β-NbNO(010) surface, 5.0 Å slab by PBEsol -> E_vac − E_VBM 3.23 eV
hexagonal MoPBr in No. 186, two-dimensional structure, 1 layer thick by HSE03 (remark: doubtful: the step to a band edge, which was taken from another method's bands, may not hold here) -> E_vac − E_VBM 6.47 eV
monoclinic GeSi₂(001) surface in No. 15, H-capped slab of thickness 6.5 Å by AM05 -> E_vac − E_VBM 4.55 eV
tetragonal lithium calcium silicate(100) surface in No. 121, 10.1 Å slab by r2SCAN (remark: doubtful: the cell may not be fully relaxed) -> E_vac − E_VBM 7.14 eV
rhombohedral Pb₄SnSe₅(112̄0) surface in No. 166, 6.6 Å slab by r2SCAN -> E_vac − E_VBM 4.07 eV
GeBiSbSe4 in R3m, sheet, 1 layer by rev-vdW-DF2 (remark: doubtful) -> E_vac − E_VBM 5.87 eV
orthorhombic K₂PtS₂(010) surface in No. 71, 13.7 Å slab by LAK -> E_vac − E_VBM 4.22 eV
trigonal silver aluminum telluride(112̄0) surface in No. 156, 6.6 Å slab by PBEsol -> E_vac − E_VBM 5.18 eV
wurtzite magnesium telluride(112̄0) surface, 9.2 Å slab by LDA -> E_vac − E_VBM 6.16 eV
orthorhombic HZO(010) surface in No. 65, 10.4 Å slab by PBEsol -> E_vac − E_VBM 6.77 eV
MgZnO2, (001) film, about 9 Å thick ({100} on the underlying cubic axes), with Sn for the outermost Zn by PBE -> E_vac − E_VBM 4.53 eV
3R-tungsten disulfide, two-dimensional structure, thickness of 2 layers by optB88-vdW (remark: doubtful) -> E_vac − E_VBM 5.42 eV; vs measured: WS2 (R3m): ionisation energy 5.74 eV (film, 1 layer)
Sr4MgZnN4 in Cmmm, (100) surface, 10.8 Å film by LDA -> E_vac − E_VBM 2.72 eV
monoclinic Hf₄ZrSe₁₀ in No. 12, two-dimensional structure, thickness of 2 layers by r2SCAN+D3(BJ) -> E_vac − E_VBM 5.89 eV
chalcopyrite silver gallium sulfide(110) surface in No. 122, 4.1 Å slab by PBEsol -> E_vac − E_VBM 6.36 eV
trigonal InGaAsSb(112̄0) surface in No. 156, 8.7 Å slab by LAK -> E_vac − E_VBM 5.10 eV
Cu3In2AlO6 in C2/m, (100) surface, 10.1 Å film by PBEsol -> E_vac − E_VBM 5.01 eV
orthorhombic calcium fluoride(010) surface in No. 26, 16.7 Å slab by PBE -> E_vac − E_VBM 7.92 eV; vs measured: CaF2 (Fm-3m): ionisation energy 11.96 eV (printed as work function, counted from valence band top)
trigonal SnSSe in No. 164, two-dimensional structure, thickness of 2 layers by LDA -> E_vac − E_VBM 6.20 eV
orthorhombic Hg₂MgSTe₂(100) surface in No. 44, 6.7 Å slab by HSE06 -> E_vac − E_VBM 5.53 eV
trigonal PtSSe in No. 164, two-dimensional structure, thickness of 2 layers by PBE+D3(BJ) -> E_vac − E_VBM 4.68 eV
trigonal BeZn₂S₃(112̄0) surface in No. 156, 3.7 Å slab by r2SCAN -> E_vac − E_VBM 6.64 eV
chalcopyrite CuGaSe2 in I-42d, (110) surface, 5.9 Å film by r2SCAN -> E_vac − E_VBM 5.49 eV
tetragonal SnSiO₄(100) surface in No. 113, 6.8 Å slab by HSE06+D3(BJ)-ATM -> E_vac − E_VBM 8.96 eV
wurtzite CdTe in P63mc, (11-20) surface, 4.6 Å film by LDA -> E_vac − E_VBM 5.73 eV; vs measured: CdTe (F-43m): ionisation energy 5.7 eV
Ga2S2Se in Imm2, (100) surface, 5.6 Å film by LDA -> E_vac − E_VBM 5.90 eV
monoclinic InGaSSe in No. 8, two-dimensional structure, 1 layer thick by vdW-DF2 (remark: doubtful) -> E_vac − E_VBM 6.24 eV
InAl₂N₃, (112̄0) slab, ca. 10 Å thick, in the ordered crystal's own setting by r2SCAN -> E_vac − E_VBM 5.32 eV
monoclinic GeSiN₂O(001) surface in No. 4, 19.3 Å slab by HSE06@PBE -> E_vac − E_VBM 7.47 eV
calcium oxide, (001) slab, around 14 angstroms thick, outermost calcium swapped out for magnesium by PBEsol -> E_vac − E_VBM 5.58 eV
zinc blende SiGe(110) surface in No. 216, H-capped slab of thickness 17.7 Å by LAK -> E_vac − E_VBM 4.68 eV
anatase hafnium oxide(100) surface in No. 141, 8.0 Å slab by PBEsol -> E_vac − E_VBM 6.65 eV